Simulation summary

When the (111) surface of Ba3Ge5 in Cmcm, no. 63 is calculated with RPBE, the RPBE molecular adsorption energy of N2 is -0.20 eV.
When ZnTi5N6 in C2/m, no. 12 is calculated with r2SCAN, the atomic volume is 9.5 A^3/atom.
We ran r2SCAN+D4 on the (10-14) surface of Bi4SiSe7 in P-3m1 and found that its surface energy γ is 0.38 J/m^2.
When the (001) surface of RbAlI3 in P21/c, no. 14 is calculated with r2SCAN+rVV10, the surface energy γ is 0.18 J/m^2.
When Al_i in scandium carbodiimide (Sc2(CN2)3) in R-3c, no. 167 is calculated with r2SCAN, the change in total cell magnetisation on addition of one aluminum atom is 1 Bohr magnetons.
We ran r2SCAN on the (011) surface of Hf24InSi15 in Imm2, no. 44 and found that its surface energy γ is 2.10 J/m^2.
We ran RPBE on the (010) surface of NiGeSb in P21/c, no. 14 (no spin) and found that its work function Φ is 4.36 eV.
We ran r2SCAN on Mg2InPN4 in Pc, no. 7 and found that its atomic volume is 12.0 A^3/atom.
We ran r2SCAN+rVV10 on CaZn2Te3 in Cc, no. 9 and found that its mass density is 4.72 g/cm3, its energy relative to the most stable decomposition products is 165 meV per atom and its cohesive energy Ec is 3.02 eV per atom.
We ran r2SCAN+rVV10 on AgBi2S3Cl in P21/m, no. 11 and found that its mass density is 6.74 g/cm3, its energy relative to the most stable decomposition products is -9 meV per atom and its cohesive energy Ec is 3.25 eV per atom.
When ZrGeO4 in I41/a is calculated with HSEsol, the heat of formation is -2.77 eV per atom.
We ran r2SCAN on SrTe2 in I4/mcm, no. 140 and found that its magnetic moment is 0.00 μ_B/atom.
When Sc2WC2 in C2/c, no. 15 (face: (1 0 -1), rich: C) is calculated with r2SCAN, the γ_(10−1) (most stable termination, C-rich limit) is 1.82 J/m^2 and the work function Φ of the lowest-energy (10−1) surface termination at the C-rich limit is 3.52 eV.
We ran r2SCAN+rVV10 on calcium metaantimonate (CaSb2O6) in P42/mnm, no. 136 and found that its atomic volume is 12.3 A^3/atom. Experimentally, CaSb2O6 (P-31m) has a volume of 13.27 Å³/atom (294 K, diffraction).
When the (10-10) surface of Gd6FeSb2 in P-62m, no. 189 is calculated with r2SCAN, the surface energy γ is 0.92 J/m^2.
We ran the study of adsorption in HSE06 (starting from r2SCAN's structures) on the (110) surface of NbGaGe in Fdd2, no. 43 and found that its adsorption energy E_ads of H at the HSE06 level is -0.48 eV, its adsorption energy E_ads of N at the HSE06 level is -1.08 eV and its HSE06 adsorption energy difference ΔE_H* − ΔE_N* is 0.61 eV.
We ran r2SCAN+rVV10 on Ba5Au2O8 in I4/mmm, no. 139 and found that its rigidity modulus is 38 GPa and its elastic modulus (E) is 100 GPa.
We ran r2SCAN on half-Heusler ZrIrAs in F-43m and found that its atomic volume is 19.1 A^3/atom.
We ran r2SCAN+rVV10 on the (001) surface of monoclinic lead selenate and found that its surface energy γ is 0.43 J/m^2.
When Ca3Al2Ge3O12 in Ia-3d is calculated with r2SCAN, the bulk modulus K is 155 GPa.
We ran r2SCAN on Ac5Pt2O12 in C2/m and found that its largest local moment is 0.17 Bohr magnetons, its net magnetization is 0.04 T, its spin polarization ratio at the Fermi energy (absolute value) is 76 % and its energy gain of the FM state over the most stable alternative spin configuration is 5 meV per magnetic atom.
When Cu2Sn in P4/nmm, no. 129 is calculated with r2SCAN, the magnetic moment is 0.00 μ_B/atom.
When Ti2PbC in P63/mmc, no. 194 is calculated with r2SCAN, the mass density is 8.39 g/cm3, the energy relative to the most stable decomposition products is -33 meV per atom, the cohesive energy Ec is 5.62 eV per atom and the DOS at EF is 0.51 per eV per atom. When Ti2PbC (P63/mmc) is measured, the density is 8.55 g/cm³ (theoretical density from lattice parameters).
When Fe3Rh in P63/mmc, no. 194 is calculated with r2SCAN, the mass density is 8.72 g/cm3, the energy relative to the most stable decomposition products is 175 meV per atom, the cohesive energy Ec is 4.85 eV per atom and the DOS at EF is 0.61 per eV per atom.
When Al8As7N in F-43m, no. 216 is calculated with r2SCAN, the atomic volume is 20.9 A^3/atom.
We ran r2SCAN on Pt7Sn8OsS8 in P1, no. 1 and found that its atomic volume is 19.5 A^3/atom.
We ran r2SCAN on ZnSiBi2 in I-42d, no. 122 and found that its magnetic moment is 0.00 μ_B/atom.
We ran r2SCAN+rVV10 on Li10BaMg2 in Fmmm, no. 69 and found that its magnetic moment is 0.00 μ_B/atom.
When RbCuMnSe2 in I-4m2, no. 119 is calculated with HSE06, the calculated energy gap is 2.64 eV.
When the (210) surface of TaNiP2 in Pnma (no spin) is calculated with r2SCAN, the work function Φ is 4.61 eV.
When VBe8Sn7As16 in I-4 is calculated with r2SCAN, the rigidity modulus is 42 GPa and the elastic modulus (E) is 105 GPa.
We ran r2SCAN on Cr3MnAl2 in P4mm and found that its atomic volume is 13.7 A^3/atom.